Crystal & Space group & experiment & Method & Calculated energy gap [eV] \\
\hline
Bi2O2ICl & P4mm, #99 & Bi2O2ICl (alloy, P4/nmm): band gap = 1.86 eV (optical absorption edge) & HSE06 & 2.3 \\
Gd3CuSiS7 & P63, #173 & - & HSE06 & 2.6 \\
CeBeSc2N4 & Cmcm, #63 & - & HSE06 & 0.9 \\
RbAu3S2 & P-3m1, #164 & - & HSE06 & 2.4 \\
FeIr5 & Cm, #8 & - & r²SCAN & 0.0 \\
C5H4ClN3O2 & Pnma & - & HSE06 & 3.4 \\
Rb2HgPb & Cmcm, #63 & - & HSE06 & 0.5 \\
Ra(OH)Cl & Pnma & - & HSE06 & 6.2 \\
MnSc2Se2S2 & Cm, #8 & - & HSE06 & 1.8 \\
Ba5Co5O14 & C2, #5 & - & HSE06 & 2.5 \\
FrCu2BrCl2 & P21/m, #11 & - & HSE06 & 3.3 \\
Cs2LiFeBr6 & Fm-3m, #225 & - & HSE06 & 2.3 \\
Na2NiO2 & Cmc21 & - & HSE06 & 3.8 \\
Na2NpHfS4 & P2/m, #10 & - & HSE06 & 0.0 \\
La4SnSiTe2 & P2/m, #10 & - & HSE06 & 0.0 \\
Ba4Te3Se & Cmmm, #65 & - & HSE06 & 2.3 \\
Rb2GeBr4 & I4/mmm, #139 & - & HSE06 & 1.6 \\
MgAgIn2 & R-3m, #166 & - & r²SCAN & 0.0 \\
SrCaO2 & I41/amd, #141 & - & HSE06 & 5.0 \\
Sr2I3Cl & C2/m, #12 & - & HSE06 & 4.7 \\
Ag2ZrF8 & P-3m1, #164 & - & HSE06 & 2.8 \\
K2TlVCl6 & P-1, #2 & - & HSE06 & 2.8 \\
ScAlV2O6 & P1, #1 & - & r2SCAN+U & 1.1 \\
Pd6Sn2P & P-62m, #189 & - & r²SCAN & 0.0 \\